DFT-HSE06 predicts that Ag₃AuIn₂Ga₂Te₈ (P2, No. 3) has a calculated min. direct gap of 0.86 eV.

DFT-HSE06 gives CuPd3O4 (Cmmm) a calculated min. direct gap of 1.45 eV.

r2SCAN+rVV10 predicts that CaNiCo2O6 (R-3) has a calculated min. direct gap of 1.09 eV.

DFT-HSE06 gives Tl2PdAs4Se6S2 (Cm) a calculated min. direct gap of 1.82 eV and a calculated fundamental gap including spin–orbit effects of 1.61 eV.

DFT-HSE06 predicts that Y₂RhIrTe₂ (I4̄2d, No. 122) has a calculated min. direct gap of 0.49 eV.

DFT-HSE06 predicts that Li2Ti4O9 (P3c1) has a calculated min. direct gap of 4.68 eV, a ρ of 3.92 g/cm³ and a decomposition energy ΔE_d (compound minus competing phases) of 22 meV atom⁻¹.

DFT-HSE06 gives Ge₃Te₅S (Cc, No. 9) a calculated min. direct gap of 1.48 eV.

r2SCAN+rVV10 gives Cd₂AsBr (P2/m, No. 10) a calculated min. direct gap of 1.16 eV.

HSEsol predicts that BeZnAs₂ (Pca2₁, No. 29) has a calculated min. direct gap of 1.66 eV, a ρ of 5.48 g/cm³ and a decomposition energy ΔE_d (compound minus competing phases) of 97 meV atom⁻¹.

DFT-HSE06 predicts that TiSnO₃ (R3m, No. 160) has a calculated min. direct gap of 2.89 eV, a calculated fundamental gap including spin–orbit effects of 2.71 eV, a ρ of 5.67 g/cm³ and a decomposition energy ΔE_d (compound minus competing phases) of 137 meV atom⁻¹. Measurements on TiSnO3 (R-3) find a band gap of 1.82 eV (powder, diffuse reflectance).

DFT-HSE06 predicts that silver nitrate (R3c, No. 161) has a calculated min. direct gap of 3.76 eV.

r2SCAN+U gives α-manganese telluride (P6₃/mmc, No. 194) a calculated min. direct gap of 2.00 eV. In experiments on it, the smallest direct gap is 1.3 eV (NiAs type, approximate).

DFT-HSE06 gives PbSe (I41/amd) a calculated min. direct gap of 1.34 eV. Experimentally, PbSe (rocksalt, Fm-3m) has a smallest direct gap of 0.29 eV (300 K).

HSEsol gives NaCaBr₅ (Pnma, No. 62) a calculated min. direct gap of 2.93 eV, a calculated fundamental gap including spin–orbit effects of 2.85 eV, a ρ of 3.24 g/cm³ and a decomposition energy ΔE_d (compound minus competing phases) of 35 meV atom⁻¹.

DFT-HSE06 predicts that Al₄C₂SeS (I4̄, No. 82) has a calculated min. direct gap of 2.28 eV.

DFT-HSE06 gives MoAs₂Te₂ (P3m1, No. 156) a calculated min. direct gap of 1.41 eV.

DFT-HSE06 predicts that BiSb₃Te₆ (P2₁/m, No. 11) has a calculated min. direct gap of 0.92 eV. In experiments on BiSb3Te6 (alloy, R-3m), the band gap is 0.17 eV (FTIR absorption edge).

DFT-HSE06 gives tantalum pentoxide (C2/c, No. 15) a calculated min. direct gap of 4.45 eV, a ρ of 7.62 g/cm³ and a decomposition energy ΔE_d (compound minus competing phases) of -124 meV atom⁻¹. When Ta2O5 (Amm2) is measured, the band gap is 4.0 eV (powder, diffuse reflectance). When Ta2O5 (α, tetragonal) is measured, the density is 8.53 g/cm³ (X-ray).

r2SCAN+U gives vanadium monoxide (Cmcm, No. 63) a calculated min. direct gap of 2.44 eV.

DFT-HSE06 predicts that CaCuPt2O6 (Cmmm) has a calculated min. direct gap of 2.36 eV.

DFT-HSE06 predicts that RbTlAl₂O₄ (R3, No. 146) has a calculated min. direct gap of 5.18 eV.

DFT-HSE06 predicts that KNaGa₂Bi₂Sb₆ (Pmn2₁, No. 31) has a calculated min. direct gap of 0.70 eV.

DFT-HSE06 gives CsTlZnSiTe₄ (C2/c, No. 15) a calculated min. direct gap of 1.73 eV, a calculated fundamental gap including spin–orbit effects of 1.59 eV, a ρ of 5.03 g/cm³ and a decomposition energy ΔE_d (compound minus competing phases) of 20 meV atom⁻¹.

DFT-HSE06 predicts that aluminum arsenate (I4̄, No. 82) has a calculated min. direct gap of 6.61 eV and a calculated fundamental gap including spin–orbit effects of 6.61 eV.

DFT-r2SCAN predicts that GdYO₃ (R3̄, No. 148) has a calculated min. direct gap of 4.87 eV.

DFT-HSE06 predicts that monoclinic GaAlO3 (C2/m) has a calculated min. direct gap of 5.20 eV. In the lab, GaAlO3 (alloy, R-3c) shows a band gap of 6.45 eV (film, XPS energy-loss onset).

DFT-HSE06 gives NaAg₃Si₂O₆ (Pca2₁, No. 29) a calculated min. direct gap of 2.49 eV.

DFT-HSE06 gives RhTa₅O₁₄ (P2/c, No. 13) a calculated min. direct gap of 2.89 eV.

DFT-HSE06 predicts that Zn₂AuAlTe₄ (I4̄2m, No. 121) has a calculated min. direct gap of 1.75 eV.

r2SCANh predicts that baddeleyite-type titanium dioxide (P2₁/c, No. 14) has a calculated min. direct gap of 3.67 eV, a ρ of 4.61 g/cm³ and a decomposition energy ΔE_d (compound minus competing phases) of 47 meV atom⁻¹. In experiments on TiO2 (P21/c), the density is 4.72 g/cm³ (akaogiite). In experiments on TiO2 (anatase, I41/amd), the smallest direct gap is 3.98 eV (experiment quoted from earlier work).

DFT-HSE06 gives HfOSe (P2₁3, No. 198) a calculated min. direct gap of 4.14 eV and a calculated fundamental gap including spin–orbit effects of 3.17 eV.

DFT-HSE06 gives Cu2O(SO4) (C2/m) a calculated min. direct gap of 3.49 eV.